PET-OMAD-S (machine-learned potential) predicts that Na3OBr in Pm-3m has an atomic volume of 19 Å^3/atom.
r2SCAN gives LuCuO2 in R-3m (at 1.5 GPa) an atomic volume of 14 Å^3/atom.
PET-OMat-S (machine-learned potential) gives LaLuY2O6 in Pm (-1% [010] uniaxial strain) an atomic volume of 14 Å^3/atom.
MACE-MPA-0 (machine-learned potential) gives PtNi3Ge2Si2 in Pm (+2% [001] uniaxial strain) an atomic volume of 14 Å^3/atom.
PBE gives BAlAsSb in R3m an atomic volume of 21 Å^3/atom.
PET-OMat-S (machine-learned potential) predicts that GeSi2N4 in Pm (+2% biaxial strain in the (001) plane) has an atomic volume of 12 Å^3/atom.
Stillinger-Weber (force field) predicts that CdZnS2 in P3m1 (-1.2% isotropic strain within the (0001) plane) has an atomic volume of 22 Å^3/atom.
TPSS predicts that CSi3 in P3m1 (-0.5% [0001] uniaxial strain) has an atomic volume of 15 Å^3/atom.
PBE predicts that Ag in Fm-3m has an atomic volume of 18 Å^3/atom. As measured, it has a volume of 17.06 Å³/atom (diffraction).
PBEsol predicts that GeSi2C2Sn in Imm2 has an atomic volume of 15 Å^3/atom.
PET-MAD-S 1.6 (machine-learned potential) gives Sc3RuC4 in Immm (-2% isotropic strain within the (001) plane) an atomic volume of 11 Å^3/atom. As measured, unstrained Sc3RuC4 (Immm) has a volume of 11.51 Å³/atom (293 K, diffraction).
PBEsol predicts that HfNb3N4 in Pm-3m has an atomic volume of 11 Å^3/atom.